HfZrCN in P3m1 (1 + 1 superlattice) was studied in GGA-PBEsol, where its density of states within about 0.4 eV of the Fermi energy equals 0.326 states/eV per atom.
Within DFT-LDA, a two-dimensional crystal of VSSe (two layers, turned 180°, Se over Se) is found to have a net magnetization of 0.10 Bohr magnetons per atom.
monoclinic SnMgSi2N4 in Cm, No. 8 was studied in HSE06@PBE, where its calculated band gap equals 1.61 eV.
ZrPdSi2 in Pmn21 was studied in GGA-PBE, where its density of states within about 0.4 eV of the Fermi energy equals 0.320 states/eV per atom.
orthorhombic InGaAl4P2As4 in Pmm2, No. 25 (1 + 1 superlattice) was studied in PBE+D3, where its effective mass of electrons equals 0.11 m_e.
wurtzite AlAs was studied in GW (G0W0@PBE), where its calculated band gap equals 2.36 eV. In experiments on AlAs (phase not stated), the band gap is 2.24 eV (4 K).
Within GGA-PBE, BaSrZr2O6 in Pmma (2 + 2 superlattice) is found to have an E_f of -3.27 eV atom⁻¹.
AlGaO3 in Cm (2 + 2 superlattice) was studied in PET-OMAD-S (machine-learned potential), where its mean atomic volume equals 13.8 A^3/atom.
tetragonal Y2PtAuZn2 in P4mm, No. 99 (2 + 2 superlattice) was studied in GGA-PBE, where its calculated band gap equals 0.00 eV.
Within LDA+SOC, a sheet of ZrS2 (two layers, parallel, S over Zr) is found to have a calculated minimum vertical band gap of 1.482 eV.
Within optB88-vdW, orthorhombic LaPd2GaSb in Pma2, No. 28 (2 + 2 superlattice) is found to have a density of states within about 0.4 eV of the Fermi energy of 0.528 states/eV per atom.
Within rev-vdW-DF2, trigonal ordered W0.5Mo0.5SeTe0.5S0.5 in P3m1, No. 156 (1 + 1 superlattice) is found to have a calculated band gap of 0.39 eV.
Within PBE+D3(BJ), a two-dimensional crystal of Pt3Se4Te2 (two layers, parallel, Se over Te) (remark: doubtful) is found to have a work function φ of 5.18 eV.
hexagonal TaMoSe4 in P-6m2, No. 187 was studied in rev-vdW-DF2, where its a-axis length equals 3.374 Å, its c lattice constant equals 12.94 Å, its crystallographic density Dx equals 7.716 g cm⁻³, its average nearest-neighbor distance equals 2.566 Å and its average distance between Se and its 3 nearest neighbours equals 2.566 Å.
Within PBE+D3(BJ), a two-dimensional crystal of NbOS (two layers, turned 180°, O over a hollow) is found to have an a-axis length of 3.130 Å, an average nearest-neighbor distance of 2.215 Å, a vertical distance between the top and bottom atoms of 8.204 Å and a distance between the centres of the two layers of 5.479 Å.
tetragonal CeLaTa2S2 in P4mm, No. 99 was studied in DFT-LDA, where its density of states within about 0.4 eV of the Fermi energy equals 1.433 states/eV per atom.
Within r²SCAN+rVV10, WReSe4 in P-6m2 is found to have a density of states within about 0.4 eV of the Fermi energy of 0.464 states/eV per atom.
Within PW91, B1 GdN is found to have a density of states within about 0.4 eV of the Fermi energy of 0.064 states/eV per atom, a spin polarisation of the electronic states near the Fermi level of 65.58 % and a maximum local spin moment of 7.122 μB. As measured, GdN (Fm-3m) has an ordered moment of 7 μB (film, 79.4 nm, for Gd, SQUID saturation magnetisation).
Within GGA-PBEsol, tetragonal TiNbRu2 in P4/mmm, No. 123 is found to have a density of states within about 0.4 eV of the Fermi energy of 0.724 states/eV per atom.
Within DFT-LDA, TiSnO4 in P-421m (4 + 4 superlattice) is found to have a mean atomic volume of 10.9 A^3/atom.
tetragonal Ag2Li4BiSb in P4/nmm, No. 129 (2 + 2 superlattice) was studied in GGA-PBEsol (remark: doubtful: the cells may differ in a second way, such as a distortion that only some of them made, so their differences needn't come from the stated change), where its E_f equals -0.40 eV atom⁻¹.
Al2Ga2P3N in Amm2 (1 + 1 superlattice) was studied in GFN1-xTB (tight binding), where its mean atomic volume equals 19.7 A^3/atom.
Within rSCAN, Ge3Sn in P3m1 is found to have a calculated band gap of 0.00 eV.
Within LAK, rhombohedral Zr3CN in R32, No. 155 is found to have a density of states within about 0.4 eV of the Fermi energy of 0.570 states/eV per atom.
Within PBE0@PBE, orthorhombic Mg2ZnCdHg2Te6 in Pmm2, No. 25 (1 + 1 superlattice) is found to have a calculated band gap of 2.07 eV.
Within GGA-PBE, a two-dimensional crystal of NbS2 (two layers, turned 180°, S over a hollow) is found to have a density of states within about 0.2 eV of the Fermi energy of 0.821 states/eV per atom.
Within HSE, a two-dimensional crystal of BP (two layers, parallel, B over a hollow) is found to have a calculated band gap of 1.13 eV.
WMoSe2S2 in P-6m2 (2 + 2 superlattice) was studied in PBE0@PBE, where its calculated band gap equals 1.81 eV. Measurements on WMoSe2S2 (alloy, P63/mmc) find an optical gap of 1.74 eV (nanostructure, UV-Vis absorbance).
orthorhombic TiSiO4 in Cmmm, No. 65 was studied in SevenNet-0 (machine-learned potential), where its mean atomic volume equals 9.3 A^3/atom.
Within r²SCAN, monoclinic HfZr2MoN4 in Cm, No. 8 is found to have a density of states within about 0.4 eV of the Fermi energy of 0.456 states/eV per atom.
Within MACE-MPA-0+D3(BJ) (machine-learned potential), monoclinic ordered Hf0.5Zr0.5Cl4 in P2, No. 3 (1 + 1 superlattice) is found to have a Hill-averaged shear modulus GH of 7.34 GPa, a VRH Young's modulus of 18.65 GPa, a maximum phonon frequency at Γ (simulation cell) of 388.2 cm⁻¹ and a VRH Poisson's ratio of 0.271.
Within r²SCAN+D3(BJ), monoclinic HfSSe in C2/m, No. 12 is found to have an a-axis length of 13.66 Å, a lattice constant b of 3.679 Å, a c lattice constant of 6.370 Å, a crystallographic density Dx of 6.733 g cm⁻³, an average nearest-neighbor distance of 2.576 Å and a lattice angle β of the conventional cell of 116.9 degrees.